Calculated properties

monoclinic Sr3Ge2Sb4 (P21/c) | r2SCAN meta-GGA | volume 33.2 Å³ per atom
KAl11O17 (P63/mmc) | r2SCAN meta-GGA | mean surface energy of the equilibrium shape 1.79 J/m² | flatness of the equilibrium shape 1.19 | elongation of the equilibrium shape 1 | formation energy of a 5 nm particle -3.094 eV per atom
monoclinic ordered WTe1.5Se0.5 (Pm) | r2SCAN+rVV10 | shear modulus 24 GPa | Young's modulus 59 GPa
triclinic TaSb3O10 (P1) | r2SCAN meta-GGA | formation energy -1.84 eV per atom
cubic Lu2AgGa (Fm-3m), (331) surface plane | r2SCAN meta-GGA | surface energy 1.32 J/m²
red zinc diphosphide | G₀W₀@r2SCAN | computed band gap by G0W0 2.24 eV; vs measured: band gap 2.18 eV (single crystal, 293 K)
Nb3Al2C (P4132) | r2SCAN meta-GGA | magnetic moment 0.00 μB per atom
trigonal Al5Si4C4N5 (P3m1), gap: HSE06, wavelength: 589, thickness: 500 | r2SCAN+rVV10 | computed Kane energy of the transition across the least direct gap 0.02 eV
tetragonal RbZn4As3 (P4/mmm) | r2SCAN+rVV10 | computed band gap 0.31 eV; vs measured: band gap 0.58 eV (polycrystal, Arrhenius fit of intrinsic resistivity above 595 K)
GeSi11C12 (Pmc21) | r2SCAN+rVV10 | magnetic moment 0.00 μB per atom
Hg2In8SnSe3S13 (R3m), interstitial Ag | r2SCAN+rVV10 | volume that one added Ag atom takes up 22.8 Å³
PbNb2O6 (R3m) | DFT (PBEsol) | volume 14.0 Å³ per atom
tetragonal ordered Cs0.5Rb0.5LaThTiO6 (P4mm) | r2SCAN meta-GGA | density 6.62 g/cm³ | energy above competing phases 39 meV/atom | cohesive energy 6.71 eV/atom
trigonal BaIr2P2 (P3221) | r2SCAN+rVV10 | bulk modulus 141 GPa
hexagonal LaNi2 (P6/mmm) | r2SCAN meta-GGA | volume 19.1 Å³ per atom; vs measured: LaNi2 (Fd-3m): volume 16.56 Å³/atom (diffraction)
orthorhombic CaLaGe3 (Cmcm), (131) surface plane | r2SCAN meta-GGA | work function 3.61 eV
tetragonal KPtBi (I4/mmm) | r2SCAN+rVV10 | shear modulus 7 GPa | Young's modulus 18 GPa
orthorhombic Ge2Te2Se (Cmc21) | r2SCAN+rVV10 | formation energy -0.05 eV per atom
trigonal ordered Sr6.5Ca13.5AlP14 (P3) | LAK | magnetic moment 0.00 μB per atom
trigonal Zr2Ta2In2C3 (P-3m1) | r2SCAN meta-GGA | density 9.62 g/cm³ | energy above competing phases 73 meV/atom | cohesive energy 6.74 eV/atom | states at Fermi level 0.62 per eV per atom
monoclinic Y7Ir16AsO48 (Cm) | HSE06 hybrid DFT | computed band gap 0.50 eV
monoclinic Pd5RuTe4 (C2) | r2SCAN meta-GGA | computed band gap 0.00 eV
L12 MgPt3, (211) surface plane | r2SCAN meta-GGA | work function 4.70 eV
rhombohedral Hg4Hf5N4 (R-3m) | r2SCAN meta-GGA | magnetic moment 0.00 μB per atom